Computed values

1. K$_{3}$SbS$_{4}$ (potassium thioantimonate) [I$\bar{4}$3m, #217]: LDA (remark: doubtful: it includes the strain energy of another functional's geometry) formation energy -1.03 eV atom⁻¹
2. SnGe [I$\bar{4}$m2, #119]: r²SCAN (remark: doubtful: it includes the strain energy of another functional's geometry) formation energy 0.27 eV atom⁻¹
3. LiSbO$_{2}$ [P4mm, #99]: PBE+D3(BJ) formation energy -1.59 eV atom⁻¹
4. TmFe2In [Fm-3m]: MACE-MPA-0 (machine-learned potential) formation energy 0.14 eV atom⁻¹
5. CuGa [Pm$\bar{3}$m, #221]: GGA-PBE (remark: doubtful: it includes the strain energy of another functional's geometry) formation energy 0.06 eV atom⁻¹
6. Pb$_{2}$ZrNbO$_{6}$ [I4mm, #107]: GGA-PBE (remark: doubtful: it includes the strain energy of another functional's geometry) formation energy -2.20 eV atom⁻¹
7. Zr$_{2}$Ta$_{2}$WRe [C2/m, #12]: GGA-PBEsol formation energy -0.21 eV atom⁻¹
8. Zn$_{3}$HgSeSTe$_{2}$ [P3m1, #156]: GGA-PBEsol formation energy -0.39 eV atom⁻¹
9. PbHgSe$_{2}$ [P$\bar{6}$m2, #187]: PET-OMat-S (machine-learned potential) (remark: doubtful: it includes the strain energy of another functional's geometry) formation energy -0.18 eV atom⁻¹
10. PbCd$_{5}$Se$_{6}$ [P3m1, #156]: PET-OMAD-S (machine-learned potential) formation energy -0.51 eV atom⁻¹
11. Li$_{2}$Eu$_{3}$Ni$_{6}$ [Im$\bar{3}$m, #229]: PBE+U formation energy 0.00 eV atom⁻¹
12. KCuVN$_{2}$ [P$\bar{4}$m2, #115]: GGA-PBE (remark: doubtful: it includes the strain energy of another functional's geometry) formation energy -0.39 eV atom⁻¹
13. Al$_{2}$PSb [P$\bar{4}$m2, #115]: LDA formation energy -0.32 eV atom⁻¹
14. Ni$_{5}$Cu$_{3}$Al$_{4}$ [P3m1, #156]: GGA-PBEsol formation energy -0.42 eV atom⁻¹
15. Co3Au3Sb2 [P4mm]: PET-OMat-S (machine-learned potential) formation energy 0.16 eV atom⁻¹
16. IrPdGeSi [Pm, #6]: r²SCAN formation energy -0.53 eV atom⁻¹
17. Ge7C [P-43m]: MACE-MPA-0 (machine-learned potential) formation energy 0.26 eV atom⁻¹
18. ferroelectric lithium tantalate, starting from the monoclinic Cc structure: MACE-MPA-0 (machine-learned potential) formation energy -2.88 eV atom⁻¹; vs lab value: formation enthalpy = -1416 kJ/mol, or -2.935 eV/atom (rhombohedral, powder, 298 K, oxide melt solution calorimetry with thermochemical cycle)
19. Ga$_{7}$P$_{4}$As$_{3}$ [R3, #146]: r²SCAN (remark: doubtful: it includes the strain energy of another functional's geometry) formation energy -0.48 eV atom⁻¹
20. SnGeSi$_{2}$O$_{8}$ [Pm, #6]: GGA-PBE (remark: doubtful: it includes the strain energy of another functional's geometry) formation energy -1.97 eV atom⁻¹
21. MgO [Fm-3m]: SevenNet-l3i5 (machine-learned potential) (remark: doubtful: it includes the strain energy of another functional's geometry) formation energy -2.69 eV atom⁻¹; vs lab value: formation enthalpy = -601.7 kJ/mol (298.15 K, coarse-grained)
22. SnTi3O8 [P-4]: GGA-PBEsol formation energy -2.57 eV atom⁻¹
23. hexagonal GST124: r2SCAN+rVV10 formation energy -0.10 eV atom⁻¹; vs lab value: formation enthalpy = -79.14 kJ/mol, or -0.1172 eV/atom (layered tetradymite-like, 298 K, silver-saturated, extrapolated from 455-505 K, EMF of galvanic cells)
24. Ba3Mn2O8 [R-3m]: revPBE (remark: doubtful: it includes the strain energy of another functional's geometry) formation energy -2.11 eV atom⁻¹
25. TiFeO$_{3}$ [Cmcm, #63]: GGA-PBEsol formation energy -2.17 eV atom⁻¹; vs lab value: TiFeO3 (ilmenite, R-3): formation enthalpy = -1239 kJ/mol (298 K)
26. Pt$_{3}$LiPd [P2/m, #10]: LDA (remark: doubtful: it includes the strain energy of another functional's geometry) formation energy -0.30 eV atom⁻¹
27. Ta$_{2}$WN$_{3}$ [P$\bar{6}$2m, #189]: MACE-MPA-0 (machine-learned potential) formation energy -0.79 eV atom⁻¹
28. Pb$_{3}$ZrHf$_{2}$O$_{9}$ [Cmmm, #65]: SevenNet-0 (machine-learned potential) formation energy -2.53 eV atom⁻¹
29. NbTa$_{2}$Ge$_{2}$Si$_{4}$ [C2, #5]: MACE-MPA-0 (machine-learned potential) formation energy -0.41 eV atom⁻¹
30. WB$_{4}$ (tungsten tetraboride) [Immm, #71]: r²SCAN formation energy -0.12 eV atom⁻¹
31. Sc$_{2}$AlGa$_{3}$N$_{6}$ [Cm, #8]: MACE-MPA-0 (machine-learned potential) formation energy -0.84 eV atom⁻¹
32. HfVCN [P3m1]: LAK (remark: doubtful: it includes the strain energy of another functional's geometry) formation energy -0.94 eV atom⁻¹